First-principles data

Crystal	Space group	Functional	Remark	Energy of formation [eV/atom]	measured
HfZrMo4	F-43m	PBE	doubtful: it includes the strain energy of another functional's geometry	-0.15	-
Ti3AlC2 (titanium aluminium carbide 312)	P6_3/mmc, No. 194	LAK	doubtful: it includes the strain energy of another functional's geometry	-0.84	-
MgZn3S3Te	P3m1, No. 156	PBEsol	-	-0.82	-
Mn6InSnC2	P4/mmm	SevenNet-0 (machine-learned potential)	-	-0.05	-
Na4CaCS	P-6m2, No. 187	optB88-vdW	doubtful: it includes the strain energy of another functional's geometry	-0.12	-
YScN2	P4/mmm, No. 123	PBEsol	-	-1.87	-
CdBr2	P-3m1	LDA	-	-1.35	CdBr2 (R-3m): formation enthalpy = -314.6 kJ/mol, or -1.087 eV/atom (298 K)
Ba4MgCdSn2	R-3m	r2SCAN	-	-0.54	-
Rb2PbClF6	Fm-3m, No. 225	PBEsol	-	-1.93	-
NbTiSiGe	Pmmm, No. 47	RPBE	doubtful: it includes the strain energy of another functional's geometry	-0.36	-
Hf5Al2C3	R-3m	PBE	-	-0.81	-
Sr2ScNbO6	P4/mmm	PW91	-	-3.12	-
SnHgSe2	Cm, No. 8	r2SCAN+D3(BJ)	doubtful: it includes the strain energy of another functional's geometry	-0.32	-
Sc3GaC	Pm-3m	RPBE	-	-0.71	-
InAlS3	R32	LDA	-	-0.95	-
Y3Pd4	R-3, No. 148	PBEsol	-	-0.90	formation enthalpy = -649.6 kJ/mol (powder, direct synthesis calorimetry at 1473 K)
TlGaSeTe	P-6m2	PBE+D3(BJ)	-	-0.22	-
Pb2Si3C5	R3m, No. 160	PBEsol	-	0.67	-
HfZrNiP	Pm, No. 6	PBE	-	-1.00	-
GeSi3O8	R3m, No. 160	r2SCAN	doubtful: it includes the strain energy of another functional's geometry	-2.68	-
Na2HgSiO4	C222_1, No. 20	LDA	doubtful: it includes the strain energy of another functional's geometry	-2.21	-
Ba2ScNbO6	P4/mmm	AM05	doubtful: it includes the strain energy of another functional's geometry	-3.22	-
MnNi6Al	P4/mmm	MACE-MPA-0 (machine-learned potential)	-	-0.27	-
AgCrSSe	R3m	SCAN	doubtful: it includes the strain energy of another functional's geometry	-0.68	-